First-principles data

| crystal | space group | case | functional | remark | result | expt. |
|---|---|---|---|---|---|---|
| (010) monoclinic AlGaInP₃ surface | Cc | 11.9 Å slab | r2SCAN+D3(BJ) | - | calculated minimum vertical band gap 2.006 eV | - |
| orthorhombic Zn₅Cd₃Te₈ | Pmm2 | Cl at the Te position (site 5 of 6), sublattice concentration 1/16 | LDA | - | calculated widest gap in the density of states around E_F 0.631 eV; calculated gap between the highest occupied and lowest unoccupied levels 0.000 eV | - |
| trigonal Ir₂SrP₂ | P3₂ | Ni at the Ir position (site 2 of 2), sublattice concentration 1/18 | SevenNet-0 (machine-learned potential) | - | substitutional energy -0.12 eV | - |
| cubic PtZr₃ | Pm3̄n | - | WC | - | density of states within about 0.4 eV of the Fermi energy 1.106 states/eV per atom | - |
| monoclinic Hg₆Cd₃ZnS₂Te₈ | Cm | - | Stillinger-Weber (force field) | - | compression modulus 47 GPa | - |
| tetragonal Sn₂NiPd₉ | P4/mmm | Al at the Sn position, sublattice concentration 1/4 | r2SCAN | - | density of states within about 0.4 eV of the Fermi energy 0.794 states/eV per atom; spin polarization near E_F -28.99 %; largest local magnetic moment (spin contribution) 1.067 μB | - |
| alpha-PbO2-type GeO2 | Pbcn | - | TM | - | calculated energy band gap 2.06 eV | GeO2 (rutile, P42/mnm): band gap 4.68 eV (10 K, optical absorption) |
| monoclinic SnSi₆ | C2/m | - | GFN1-xTB (tight binding) | - | calculated widest gap in the density of states around E_F 0.312 eV; calculated gap between the highest occupied and lowest unoccupied levels 0.312 eV | - |
| Pb2CdS3 | Immm | (001) surface, 6.1 Å film | SevenNet-l3i5 (machine-learned potential) | - | E_surf 0.44 J/m^2 | - |
| tetragonal RhNb | P4/mmm | Mn at the Rh position, sublattice concentration 1/16 | r2SCAN | doubtful | total spin magnetic moment of the cell 2.934 μB | - |
| hexagonal Mn₆SmGe₆ | P6/mmm | - | PBEsol | doubtful | a-axis length 5.102 Å; lattice constant c 8.063 Å | - |
| CaZnP | C2/m | - | PET-OMat-S (machine-learned potential) | - | formation energy per atom -0.77 eV atom⁻¹ | - |